Calculated properties

monoclinic rubidium hydrosulfide (RbHS) [#11] (-0.75% (010) biaxial strain) was studied in PBEsol (remark: without LO-TO splitting), where its top zone-centre optical mode equals 2564 cm⁻¹.
Within PBEsol, KNbO3 [P4mm] (+2% uniaxial strain along [001], other dimensions held) (remark: without LO-TO splitting) is found to have a top zone-centre optical mode of 617 cm⁻¹. In the lab, unstrained KNbO3 (orthorhombic perovskite, Amm2) shows a highest zone-centre phonon of 602 cm⁻¹ (ceramic, 300 K, Raman scattering).
Ca3S2BrCl [Cm] was studied in PBEsol (remark: without LO-TO splitting), where its top zone-centre optical mode equals 282 cm⁻¹.
Within r2SCAN, BeZn3Te4 [P-4m2] (+2.4% biaxial strain in the (100) plane, other dimensions held) (remark: without LO-TO splitting) is found to have a top zone-centre optical mode of 435 cm⁻¹.
Within PBEsol0, trigonal CsTl2I3 [#164] (remark: without LO-TO splitting) is found to have a top zone-centre optical mode of 83 cm⁻¹.
orthorhombic CaYAgSSe2 [#63] was studied in r2SCAN (remark: without LO-TO splitting), where its top zone-centre optical mode equals 250 cm⁻¹.
Within SevenNet-l3i5+D3(BJ) (machine-learned potential), rhombohedral CsSr2O6I [#148] (remark: without LO-TO splitting) is found to have a top zone-centre optical mode of 683 cm⁻¹.
Within PBEsol, Sn6Si3Ge [R3m] (-1% uniaxial strain along [11-20]) (remark: without LO-TO splitting) is found to have a top zone-centre optical mode of 356 cm⁻¹.
Within HISS, tetragonal Mg2ScSn [#123] (at 6 GPa) (remark: without LO-TO splitting) is found to have a top zone-centre optical mode of 316 cm⁻¹.
tetragonal CsIn4Br5 [#87] (in the unit cell of CsIn4I5) was studied in PBEsol (remark: without LO-TO splitting), where its top zone-centre optical mode equals 101 cm⁻¹.
monoclinic MgGaAlSe2Te2 [#5] was studied in PBEsol (remark: without LO-TO splitting), where its top zone-centre optical mode equals 352 cm⁻¹.
NiPtBr6 [R-3] was studied in HSEsol (remark: not the ground state; without LO-TO splitting), where its top zone-centre optical mode equals 234 cm⁻¹.
tetragonal Pt5Au [#123] (+1.2% (001) biaxial strain) was studied in BEEF-vdW (remark: without LO-TO splitting), where its top zone-centre optical mode equals 169 cm⁻¹.
Within r2SCAN, tetragonal GaAl2N3 [#119] (+2.4% [100] uniaxial strain) (remark: without LO-TO splitting) is found to have a top zone-centre optical mode of 771 cm⁻¹.
tetragonal Ag2BC2 [#139] was studied in r2SCAN (remark: without LO-TO splitting), where its top zone-centre optical mode equals 1485 cm⁻¹.
Within PBEsol, hexagonal Mn2Ge [#194] (-0.5% (0001) biaxial strain) (remark: without LO-TO splitting) is found to have a top zone-centre optical mode of 314 cm⁻¹.